{"formula": "(101) tetragonal NaGaSe2 surface", "sg": "I4/mcm", "case": "9.9 Å film", "xc": "PBE+D3(BJ)", "electron affinity [eV]": 3.46}
{"formula": "trigonal Na2Li2SeS3", "sg": "P3m1", "xc": "PET-OMat-S (machine-learned potential)", "energy of formation [eV/atom]": -0.86}
{"formula": "orthorhombic BN", "sg": "Cmc21", "case": "neutral boron interstitial, under +1.6% of biaxial strain in the (11-20) plane, 32-atom cell", "xc": "GGA-PBEsol", "net spin moment of the cell [μB]": 0.906, "largest spin moment on one atom [μB]": 0.329}
{"formula": "zinc blende ZnS", "sg": "F-43m", "xc": "PET-OMat-S (machine-learned potential)", "bulk modulus [GPa]": 69, "experiment": "bulk modulus = 77.6 GPa (zincblende)"}
{"formula": "Cu3Al", "sg": "Pmmn", "xc": "PET-MAD-S 1.6 (machine-learned potential)", "energy of formation [eV/atom]": -0.21, "experiment": "Cu3Al (phase not stated): formation enthalpy = -16.8 kcal/mol (298 K)"}
{"formula": "NbWGe2Si2", "case": "(100) slab, about 12 Å thick (on the ordered crystal's own axes), with Hf for the outermost Ge", "xc": "rev-vdW-DF2", "work function [eV]": 3.51}
{"formula": "monoclinic In3Se2S", "sg": "Cm", "case": "isolated sheet, 1 layer", "xc": "PBE+D3(BJ)", "mean electron mass [m_e]": 0.20}
{"formula": "orthorhombic GaAl5AsP5", "sg": "Pmm2", "xc": "GGA-PBE", "volume [Å³/atom]": 21.3}
{"formula": "rhombohedral Si7C3Ge4", "sg": "R3m", "xc": "PBE+D3", "remark": "doubtful: it includes the strain energy of another functional's geometry", "energy of formation [eV/atom]": 0.40}
{"formula": "Ni3Pd", "sg": "Pmmn", "case": "(100) surface, 4.2 Å film", "xc": "GGA-PBE", "surface energy [J/m2]": 1.58}
{"formula": "orthorhombic HfSiO4", "sg": "Cmmm", "case": "oxygen-site phosphorus (next to 1 Si), 12.5% P", "xc": "GGA-PBEsol", "remark": "doubtful: the moment doesn't fit the electron count, so bands are partly filled on this k-mesh", "net spin moment of the cell [μB]": 0.897, "largest spin moment on one atom [μB]": 0.294}
{"formula": "β-InCl", "sg": "Cmcm", "case": "neutral F interstitial, 24-atom cell, Cl-rich", "xc": "AM05", "remark": "doubtful: it includes the strain energy of another functional's geometry", "defect formation energy [eV]": -2.16}
{"formula": "monoclinic Co2Cu", "sg": "P2/m", "xc": "r²SCAN+rVV10", "density of states within about 0.2 eV of the Fermi level [states/eV per atom]": 0.659, "spin polarisation near the Fermi level [%]": -59.61, "largest spin moment on one atom [μB]": 1.954}
{"formula": "Ga2Al3B3N8", "sg": "Pm", "xc": "rev-vdW-DF2", "energy of formation [eV/atom]": -1.02}
{"formula": "monoclinic Mg2Cd2SeTe3", "sg": "C2", "case": "tellurium-site antimony (site 1 of 2), 5.56% Sb", "xc": "GGA-PBEsol", "net spin moment of the cell [μB]": 1, "largest spin moment on one atom [μB]": 0.201}
{"formula": "triclinic InGa2Al3As2P4", "sg": "P1", "case": "neutral indium on the aluminum site (site 3 of 3), 36-atom cell, from the pure elements", "xc": "WC", "remark": "doubtful: it includes the strain energy of another functional's geometry", "defect formation energy [eV]": 0.78}
{"formula": "orthorhombic HfTi2V2N5", "sg": "Immm", "xc": "GGA-PBEsol", "density of states within about 0.2 eV of the Fermi level [states/eV per atom]": 0.625}
{"formula": "InGaNAs", "case": "(11-20) film, about 8 Å thick (on the ordered crystal's own axes), with P for the outermost As", "xc": "GGA-PBE", "ionization energy [eV]": 5.23}
{"formula": "cubic LiH", "sg": "Fm-3m", "xc": "GGA-PBE", "mean electronic relative permittivity": 4.422, "experiment": "electronic permittivity = 3.61"}
{"formula": "trigonal InGa4AlN6", "sg": "P3m1", "xc": "GGA-PBEsol", "lattice constant a [Å]": 3.222, "lattice constant c [Å]": 15.83}
{"formula": "Ti2CSi", "sg": "Pmc21", "case": "(010) surface, 4.7 Å film", "xc": "GGA-PBEsol", "work function [eV]": 4.42}
{"formula": "rhombohedral Hf8C5", "sg": "R-3m", "case": "hafnium-site zirconium (3-fold site), 1 in 16", "xc": "PET-OMAD-S (machine-learned potential)", "substitution energy [eV]": 0.04}
{"formula": "monoclinic ScInGaAlO6", "sg": "Cm", "xc": "DFT-LDA", "volume [Å³/atom]": 10.6}
{"formula": "tetragonal ScZr2C3", "sg": "I4/mmm", "xc": "PET-OMAD-S (machine-learned potential)", "energy of formation [eV/atom]": -0.71}